First-principles data

Task: estimate the r2SCAN+SOC result for the Bi2PdLa (100) surface [P4/nmm] (9.3 Å film).
Answer: near-Fermi-level density of states (DOS, window half-width ≈ 0.2 eV) 0.632 states/eV per atom

Q: What does PBEsol give for a gold-on-cadmium substitution (Au_Cd) in chalcopyrite cadmium silicon phosphide (1 in 10)?
A: The energy of substitution is 0.8 eV.

Q: What does PBEsol give for the Sn2Mn3 (10-11) surface [R-3m] (17.8 Å film) (remark: not the ground state; doubtful)?
A: The mean nearest-neighbour distance is 2.489 angstrom and the slab thickness between the outermost nuclei is 17.17 angstrom.

Task: estimate the HSE06 result for a neutral Sn interstitial in Li2SnGeS4 [Cm] (32-atom cell, from the pure elements).
Answer: formation enthalpy 2.5 eV

Task: estimate the HSE06 result for a mercury-on-aluminum substitution (Hg_Al) in B8 aluminum arsenide (1 in 18) (remark: doubtful: it includes the strain energy of another functional's geometry).
Answer: energy of substitution 2.0 eV

Q: What does r²SCAN give for neutral nitrogen on the zinc site (N_Zn) in ZnMn6GeN2 [P4/mmm] (40-atom cell) (remark: doubtful: the cell's symmetry or starting geometry may have kept it from a lower structure)?
A: The average outward displacement of the defect's nearest neighbors is -0.103 angstrom and the largest displacement of a host atom is 0.793 angstrom.

Task: estimate the HSE06 result for BaYCo4P4 [P4/mmm].
Answer: calculated E_g 0.0 eV

Task: estimate the PET-MAD-S 1.6+D3(BJ) (machine-learned potential) result for PNF2 [Cmc21].
Answer: average volume per atom 13 Å^3/atom
Experiment gives it a volume of 14.20 Å³/atom (diffraction).

Q: What does HSE06 give for AgScTe2 [R3m]?
A: The calculated widest DOS gap near the Fermi level E_F is 1.010 eV and the calculated energy gap between occupied and unoccupied states is 1.010 eV.

Q: What does r2SCAN+D3(BJ) give for Si substituting for P (site 1 of 2) in Ba3In2P4 [C2/c] (1 in 16)?
A: The energy of substitution is 2.2 eV.

Task: estimate the r²SCAN result for MgCaSrAsSb [Cmc21].
Answer: ΔE_f -1.2 eV atom⁻¹

Task: estimate the HSE06 result for a (11-20) thin film of VWZr2C4 (about 8 Å thick, with Nb for the outermost Zr).
Answer: calculated E_g 0.0 eV

Q: What does HSE06 give for Co4IrZr [F-43m]?
A: The near-Fermi-level density of states (DOS, window half-width ≈ 0.4 eV) is 0.636 states/eV per atom, the spin polarisation in the vicinity of the Fermi level is -36.77 % and the maximum local spin moment is 2.179 μ_B.

Q: What does r²SCAN give for neutral germanium on the tin site (Ge_Sn) in Sn2SiGeO8 [C2] (24-atom cell, from the pure elements) (remark: doubtful)?
A: The formation enthalpy is -0.8 eV.

Q: What does PBEsol give for Ag3AlGa2S6 [P31m]?
A: The calculated E_g is 0.9 eV.

Task: estimate the HISS result for ErCu2In [Fm-3m].
Answer: near-Fermi-level density of states (DOS, window half-width ≈ 0.2 eV) 0.245 states/eV per atom, spin polarisation in the vicinity of the Fermi level -4.05 % and maximum local spin moment 3.029 μ_B

Q: What does PBEsol give for neutral nickel on the niobium site (Ni_Nb) in Ni3Nb2Si [R-3m] (24-atom cell, from the pure elements)?
A: The formation enthalpy is 0.1 eV.

Task: estimate the WC result for neutral selenium on the magnesium site (Se_Mg) (site 1 of 3) in Mg3S2Se [Cc] (48-atom cell, from the pure elements) (remark: doubtful: it includes the strain energy of another functional's geometry).
Answer: formation enthalpy 4.5 eV

Q: What does optB88-vdW give for CoTiGe [P31m]?
A: The near-Fermi-level density of states (DOS, window half-width ≈ 0.4 eV) is 0.799 states/eV per atom, the spin polarisation in the vicinity of the Fermi level is 1.89 % and the maximum local spin moment is 0.088 μ_B.

Q: What does optB88-vdW give for the Ga4IrCa (001) surface [Pmma] (6.9 Å film) (remark: doubtful: it includes the strain energy of another functional's geometry)?
A: The surface formation energy is 1.0 J/m2.

Q: What does PBEsol give for a sheet of W5S7Se3?
A: The cell length a is 3.184 angstrom, the cell length b is 27.51 angstrom and the thickness between the outermost atoms is 3.470 angstrom.

Q: What does HSE06 give for Ga3Ni9B2C [P-3m1]?
A: The near-Fermi-level density of states (DOS, window half-width ≈ 0.4 eV) is 0.348 states/eV per atom.

Q: What does r²SCAN give for RhRuZr4 [P4/mmm]?
A: The average volume per atom is 19 Å^3/atom.

Task: estimate the AM05 result for S substituting for N (next to 4 Sc) in ScAlN2 [R3m] (1 in 16).
Answer: net μ_spin per cell 0.996 μ_B and maximum local spin moment 0.170 μ_B

Task: estimate the LDA result for the GaLiSi (110) surface [F-43m] (16.4 Å film) (remark: doubtful).
Answer: vacuum work function 4.3 eV

Q: What does r²SCAN give for the Ir2BaB2 (101) surface [I4/mmm] (11.1 Å film)?
A: The surface formation energy is 1.5 J/m2.

Q: What does MS0 give for Sb substituting for Ge in Zr4Co7Ge6 [Im-3m] (1 in 12)?
A: The near-Fermi-level density of states (DOS, window half-width ≈ 0.4 eV) is 0.591 states/eV per atom.

Q: What does BEEF-vdW give for the Ni3Pt2Fe2 (100) surface [C2/m] (4.1 Å film)?
A: The calculated E_g is 0.0 eV.

Q: What does r²SCAN give for F substituting for O (site 2 of 2) in 9R-BaRuO3 [R-3m] (1 in 18)?
A: The cell length a is 5.774 angstrom, the c-axis lattice parameter is 21.48 angstrom, the average distance from the dopant site to its 2 nearest neighbors is 2.186 angstrom and the lattice volume change on a per-atom basis is 0.218 %.

Task: estimate the PET-MAD-S 1.6 (machine-learned potential) result for a neutral carbon vacancy (V_C) (site 1 of 6) in WNb3Si2C6 [P3m1] (36-atom cell, from the pure elements).
Answer: formation enthalpy 2.2 eV

Task: estimate the r²SCAN result for SnZn3Sr2Ge4 [P-4m2].
Answer: near-Fermi-level density of states (DOS, window half-width ≈ 0.4 eV) 0.193 states/eV per atom

Q: What does PBEsol give for Ga substituting for Si (next to 3 Co, 4 Hf, 1 Nb and 1 Si) in HfNbCoSi2 [C2/m] (1 in 12)?
A: The energy of substitution is 1.2 eV.